First-principles data

orthorhombic As2O3 (Pnma) by rVV10 => mean atomic volume 14.2 Å³/atom; vs experimental value: As2O3 (P21/c): volume 15.41 Å³/atom (diffraction)
Zr2PdSb3 (P-4m2) by vdW-DF3-opt2 => mean atomic volume 22.3 Å³/atom
tetragonal Sc-Hf-Sn compound ScHfSn (P4/nmm) by SOGGA => mean atomic volume 22.5 Å³/atom
4H-SnS2 by PET-OMat-S+D3(BJ) (machine-learned potential) => mean atomic volume 22.7 Å³/atom
hexagonal Hf-Ti compound HfTi2 (P-6m2) by rev-vdW-DF2 => mean atomic volume 18.5 Å³/atom
orthorhombic scandium gallium phosphide Sc2GaP (Cmcm) by DFT (r2SCAN) => mean atomic volume 19.5 Å³/atom
GeH3Cl (Cmc21) by PET-OMat-S+D3(BJ) (machine-learned potential) => mean atomic volume 15.8 Å³/atom
orthorhombic ZrGeO4 (Cmmm), -1.5% biaxial strain in the (010) plane by DFT (r2SCAN) => mean atomic volume 10.8 Å³/atom; vs experimental value: unstrained ZrGeO4 (I41/a): volume 10.41 Å³/atom (diffraction)
tetragonal Ba-Sr-Ca-Mg compound Ba2SrCa7Mg2 (I4mm) by DFT (r2SCAN) => mean atomic volume 43.8 Å³/atom
YCuAs (P-6m2) by optB88-vdW => mean atomic volume 19.4 Å³/atom
trigonal B2Al4Sb5As (P3m1) by optB86b-vdW => mean atomic volume 24.9 Å³/atom
KAuC2 (P4/mmm) by SevenNet-0 (machine-learned potential) => mean atomic volume 24.9 Å³/atom
tetragonal platinum palladium nickel silicide PtPdNi2Si2 (P4mm), +0.8% uniaxial strain along [001] by OFR2 => mean atomic volume 12.5 Å³/atom
monoclinic indium gallium aluminum telluride In2GaAlTe4 (C2) by DFT (r2SCAN) => mean atomic volume 33.8 Å³/atom
hexagonal Cu2SbTe (P-6m2) by DFT (PBEsol) => mean atomic volume 19.3 Å³/atom
β-SiC by DFT (PBEsol) => mean atomic volume 10.4 Å³/atom; vs experimental value: volume 10.35 Å³/atom (diffraction)